DFT results

DFT-HSE06 run on wurtzite-stannite Cu2HgGeS4 finished: calculated smallest direct gap = 1.295 eV [lab value: band gap = 1.6 eV (high-temperature orthorhombic)]
DFT-HSE06 run on cubic ZnGa2Se4 [Fd-3m] finished: calculated smallest direct gap = 1.541 eV, hole mass (harmonic mean over directions) = 0.546 m_e [lab value: ZnGa2Se4 (defective stannite, I-42m): band gap = 2.32 eV (single crystal, 298 K, optical absorption)]
CAM-B3LYP run on monoclinic PdSeBr [C2/m], at the lattice parameters of PdSBr finished: calculated smallest direct gap = 4.945 eV
HSE06+D3(BJ) run on monoclinic C7H4NiO2S7 [C2/c], external pressure of 4 GPa finished: calculated smallest direct gap = 0.716 eV, hole mass (harmonic mean over directions) = 2.935 m_e
HSEsol run on tetradymite-type Sb2SeTe2 finished: calculated smallest direct gap = 0.241 eV [lab value: band gap = 0.34 eV (296 K, optical transmission)]
r2SCAN0 run on monoclinic GeGa2S4 [C2/m] finished: calculated smallest direct gap = 2.101 eV
HISS+SOC run on C8H8O2Te2 [P-1] finished: calculated smallest direct gap = 0.903 eV
DFT-HSE06 run on orthorhombic ordered K0.25Rb0.75I [Cmmm] finished: calculated smallest direct gap = 4.797 eV
DFT-HSE06 run on monoclinic NaBiTi2O6 [C2/c] finished: calculated smallest direct gap = 4.743 eV, shear modulus (Hill average) = 22.78 GPa, Young's modulus (Hill average) = 57.79 GPa, Poisson's ratio (Hill average) = 0.268, longitudinal speed of sound in a polycrystal = 4.024 km/s, transverse speed of sound in a polycrystal = 2.264 km/s [lab value: Na0.5Bi0.5TiO3 (alloy, R3c): optical gap = 3.03 eV (ceramic, UV-visible)]
DFT-PBEsol run on cubic Ca2UCdO6 [Fm-3m] finished: calculated smallest direct gap = 1.689 eV
DD-r2SCANH run on PAt3 [R-3] finished: calculated smallest direct gap = 1.936 eV
DFT-HSE06 run on orthorhombic Mg3STe2 [Imm2] finished: calculated smallest direct gap = 2.954 eV
HSE06+D3 run on monoclinic C8H4As2 [P21/c] finished: calculated smallest direct gap = 2.342 eV
M06-SX run on monoclinic Pb3MoO6 [C2/m] finished: calculated smallest direct gap = 2.357 eV
OFR2 run on Al5PSb4 [R3m], +1.5% biaxial strain in the (0001) plane finished: calculated smallest direct gap = 0.412 eV
DFT-HSE06 run on monoclinic Ag2GeS3 [Cc], -3% equibiaxial strain in (001) finished: calculated smallest direct gap = 1.291 eV [lab value: unstrained Ag2GeS3 (Cmc21): smallest direct gap = 2.13 eV (powder, UV-vis diffuse reflectance)]
DFT-HSE06 run on SbAs3S4Te2 [Cm] finished: calculated smallest direct gap = 1.090 eV, hole mass (harmonic mean over directions) = 0.805 m_e
DFT-HSE06 run on orthorhombic Si7GeSn6 [Imm2] finished: calculated smallest direct gap = 0.372 eV
WC run on monoclinic Cd6S2SeTe3 [Cm], +2% equibiaxial strain in (001) finished: calculated smallest direct gap = 0.256 eV
DD-RSH-CAM run on NaBrF2 [R-3m] finished: calculated smallest direct gap = 6.125 eV, median energy of the optical transitions = 14.51 eV
DFT-r2SCAN run on In2PAs [Pm], +0.5% biaxial strain in the (100) plane finished: calculated smallest direct gap = 0.490 eV
r2SCAN-L run on orthorhombic Au2ZnGeS4 [Pmn21] finished: calculated smallest direct gap = 1.167 eV
r2SCAN+rVV10 run on monoclinic C14H8Se2 [P21/c], +1% equibiaxial strain in (100) finished: calculated smallest direct gap = 2.555 eV
HSE06+D3(BJ) run on monoclinic H2VO3 [C2/c], opposite spins on successive (001) layers finished: calculated smallest direct gap = 3.504 eV, largest spin moment on one atom = 1.039 μB
M05-2X run on hexagonal SiO2 [P6222] finished: calculated smallest direct gap = 10.93 eV [lab value: SiO2 (P42/mnm): optical gap = 8.75 eV (single crystal, 290 K, optical absorption threshold)]
DFT-HSE06 run on tetragonal BeCd3S4 [I-42m], under uniaxial strain of +1% in the [110] direction finished: calculated smallest direct gap = 2.696 eV, hole mass (harmonic mean over directions) = 0.445 m_e, energy relative to the unstrained cell = 0.432 meV/atom, uniaxial stress, positive in tension = 0.718 GPa
DFT-HSE06 run on trigonal Cd3ZnSeTe3 [P3m1] finished: calculated smallest direct gap = 1.264 eV, median energy of the optical transitions = 5.057 eV
HSE06+D3(BJ) run on monoclinic C4HN5 [P21/c] finished: calculated smallest direct gap = 5.130 eV
GW (G₀W₀@r2SCAN) run on monoclinic C4H8N2S2 [C2/c] finished: calculated smallest direct gap = 6.339 eV
MN15 run on PbFCl-type BiOBr, -3% equibiaxial strain in (001) finished: calculated smallest direct gap = 5.368 eV, median energy of the optical transitions = 8.451 eV [lab value: unstrained BiOBr (P4/nmm): smallest direct gap = 3.0 eV (293 K, optical absorption)]
DFT-PBEsol run on CaO, +2.4% axial strain along [110] at fixed cross-section finished: calculated smallest direct gap = 3.876 eV [lab value: unstrained CaO (NaCl structure, Fm-3m): smallest direct gap = 6.88 eV (2 K, at X)]
HISS run on Ba2ZnS3 [Pnma] finished: calculated smallest direct gap = 3.299 eV [lab value: band gap = 3.18 eV (powder, optical absorption spectrum)]